Calculated properties

We ran hybrid DFT (HSE06) on CuPt-ordered GaAlAs$_{2}$ and found that its computed smallest valence-to-conduction band gap at the same k-point is 1.748 eV.
We ran hybrid DFT (HSE06) on rhombohedral Na$_{2}$SrSnCl$_{6}$ (No. 146) and found that its computed smallest valence-to-conduction band gap at the same k-point is 4.715 eV.
We ran hybrid DFT (HSE06) on monoclinic In$_{3}$GaP$_{2}$Sb$_{2}$ (No. 5) and found that its computed smallest valence-to-conduction band gap at the same k-point is 0.841 eV.
We ran hybrid DFT (HSE06) on MgCd2S3 (P-3m1) and found that its computed smallest valence-to-conduction band gap at the same k-point is 2.520 eV.
When monoclinic F (No. 12) (at 1.5 GPa) is calculated with PBEsol+D3(BJ), the computed smallest valence-to-conduction band gap at the same k-point is 1.784 eV.
We ran hybrid DFT (HSE06) on orthorhombic SrAg$_{2}$SiTe$_{4}$ (No. 23) and found that its computed smallest valence-to-conduction band gap at the same k-point is 0.307 eV and its harmonic mean of the directional hole effective masses is 0.254 m0.
When RbZnP (P4/nmm) (on the lattice of KZnP) is calculated with hybrid DFT (HSE06), the computed smallest valence-to-conduction band gap at the same k-point is 0.816 eV.
We ran optB88-vdW on rhombohedral BaSrAsI (No. 160) and found that its computed smallest valence-to-conduction band gap at the same k-point is 1.708 eV.
We ran hybrid DFT (HSE06) on orthorhombic Zn$_{4}$SSe$_{2}$Te (No. 25) and found that its computed smallest valence-to-conduction band gap at the same k-point is 2.101 eV.
In the lab, unstrained MgTe (zincblende, F-43m) shows a band gap of 3.4 eV (direct, low temperature). When MgTe (Fm-3m) (+4.5% biaxial strain in the (111) plane) is calculated with M06-SX, the computed smallest valence-to-conduction band gap at the same k-point is 2.421 eV.
Measurements on unstrained Si (Cmcm) find a smallest direct gap of 1.51 eV (single crystal, optical absorption). When open-framework Si (Si24) (+2.25% shear, axes [010] and [001]) is calculated with RS-DDH, the computed smallest valence-to-conduction band gap at the same k-point is 1.014 eV.
We ran hybrid DFT (HSE06) on tetragonal Ca$_{3}$SnSe$_{4}$ (No. 123) and found that its computed smallest valence-to-conduction band gap at the same k-point is 0.728 eV.
When rhombohedral Ba$_{2}$BiSbO$_{6}$ (lattice parameters set to Sr$_{2}$BiSbO$_{6}$ values) is calculated with PBEsol+U+D3(BJ), the computed smallest valence-to-conduction band gap at the same k-point is 2.958 eV.
We ran MS2 on tetragonal SnGeSi$_{4}$ (No. 119) (biaxially strained by -2.25% in the (001) plane) and found that its computed smallest valence-to-conduction band gap at the same k-point is 0.749 eV.
When CaCl2-type PtO$_{2}$ (uniaxial strain ∥ [001]: -1.5%) is calculated with hybrid DFT (HSE06), the computed smallest valence-to-conduction band gap at the same k-point is 2.182 eV, the E$_{strain}$ is 3.501 meV per atom and the uniaxial stress (tension positive) is -6.735 GPa.
We ran DFT (LDA) on tetragonal Rb$_{2}$NbO$_{3}$F (No. 107) and found that its computed smallest valence-to-conduction band gap at the same k-point is 2.439 eV.
Measurements on SrHfO3 (Pnma) find a band gap of 6.1 eV (film, spectroscopic ellipsometry). We ran GW (G₀W₀@r²SCAN) on orthorhombic SrHfO$_{3}$ (No. 74) and found that its computed smallest valence-to-conduction band gap at the same k-point is 6.033 eV.
When orthorhombic Cu$_{2}$TiTe$_{3}$ (No. 44) is calculated with DFT (LDA), the computed smallest valence-to-conduction band gap at the same k-point is 0.448 eV.
We ran M05-2X on RbAlSi (P63/mmc) (on the lattice of KAlSi) and found that its computed smallest valence-to-conduction band gap at the same k-point is 2.638 eV.
In the lab, unstrained SnO2 (P42/mnm) shows a band gap of 3.5 eV (approximate). When pyrite-type SnO$_{2}$ (No. 205) (uniaxial strain ∥ [111]: +0.5%) is calculated with DFT (LDA), the computed smallest valence-to-conduction band gap at the same k-point is 1.044 eV.
Experiment gives KInSe2 (C2/c) an optical gap of 2.71 eV (at an unstated temperature, from a Tauc plot of absorption, on a film). We ran DD-r²SCANH on KInSe2 (P-3m1) and found that its computed smallest valence-to-conduction band gap at the same k-point is 2.720 eV.
We ran DFT-PBEsol on orthorhombic Al$_{3}$GaSb$_{2}$Bi$_{2}$ (No. 42) (uniaxial strain ∥ [010]: -3%) (remark: doubtful: the gap is so narrow that the bands may be crossed or inverted) and found that its computed smallest valence-to-conduction band gap at the same k-point is 0.066 eV.
When Sn2Cd3SSe4 (Imm2) (on the lattice of Zn2Cd3SSe4) is calculated with hybrid DFT (HSE06), the computed smallest valence-to-conduction band gap at the same k-point is 1.277 eV.
We ran DFT-PBEsol on RbLiPdF6 (P312) and found that its computed smallest valence-to-conduction band gap at the same k-point is 2.350 eV.